First-principles data

Crystal, Symmetry, Method, Cell volume per atom [Å³/atom], experiment
tetragonal TmPd₂Si₂, "I4/mmm, no. 139", MACE-MPA-0 (machine-learned potential), 17, -
triclinic ordered Cd₀.₅Mg₀.₁₂₅Zn₀.₃₇₅O, "P1, no. 1", r2SCAN, 14, -
orthorhombic Y₆Ni₆Al₂Ga, "Immm, no. 71", PET-OMat-S (machine-learned potential), 19, -
tetragonal ordered Zr₀.₅Ti₁.₅Ge, "I4mm, no. 107", PET-MAD-S 1.6 (machine-learned potential), 17, -
monoclinic ordered AgNbSe₀.₅S₂.₅, "Cm, no. 8", PET-OMAD-S (machine-learned potential), 18, -
Ga4PBi2Sb, P-42m, PBEsol, 28, -
Rb2In3, I4/mmm, HSE06, 39, -
orthorhombic Al₂SSe₂, "Imm2, no. 44", PET-OMAD-S+D3(BJ) (machine-learned potential), 22, -
trigonal YInSnBr₆, "P312, no. 149", PBEsol, 36, -
trigonal InBPSb, "P3m1, no. 156", HSE06, 22, -
RbKPtTe2, Imm2, AM05, 34, -
hexagonal V₄Pd₃, "P6/mmm, no. 191", r2SCAN, 14, -
trigonal Ti₂NbAl₃, "P3̄m1, no. 164", SevenNet-l3i5 (machine-learned potential), 16, -
orthorhombic LaPdZn, "Pnma, no. 62", HSEsol, 21, -
delafossite PdCoO₂, "R3̄m, no. 166", PBEsol, 10, -
orthorhombic Mn₆FeCo₅, "Immm, no. 71", PET-OMat-S (machine-learned potential), 11, -
tetragonal SrAg₂GaGe, "I4mm, no. 107", PBEsol, 21, -
orthorhombic AgGa₂AsSe₂, "F222, no. 22", r2SCAN, 24, -
monoclinic Ni₂PdSi₄, "Cm, no. 8", r2SCAN, 14, -
K2MnI6, Fm-3m, N12, 39, -
monoclinic ordered Cs₂PdTe₀.₅Se₁.₅, "Pm, no. 6", r2SCAN+D3(BJ), 33, -
monoclinic ordered Sn₀.₅Ge₀.₅S₀.₅Se₀.₅, "P2₁/m, no. 11", rev-vdW-DF2, 24, -
tetragonal ordered Hf₀.₅Ti₀.₅O₂, "I4₁md, no. 109", PBEsol, 11, -
monoclinic HfTa₂Nb₂C₅, "C2/m, no. 12", MACE-MPA-0 (machine-learned potential), 12, -
orthorhombic UBN, "Cmcm, no. 63", PET-MAD-S 1.6 (machine-learned potential), 12, volume 11.75 Å³/atom (diffraction)
monoclinic VFe₂S₄, "Cm, no. 8", PET-OMat-S (machine-learned potential), 14, -
tetragonal AuInTe₂, "I4̄2m, no. 121", HSE06, 36, -
VWC2, Imm2, PET-OMat-S (machine-learned potential), 10, -
trigonal Ni₂Ag₂In₅Bi, "P3m1, no. 156", r2SCAN, 21, -
monoclinic PdSnSe₃, "P2₁/m, no. 11", rVV10, 24, -
monoclinic ordered Cd₀.₂₅Hg₀.₂₅Zn₀.₅Se, "Pm, no. 6", r2SCAN, 26, -
hexagonal Nb₁₂Al₅SiC₆, "P6̄2m, no. 189", PBEsol, 14, -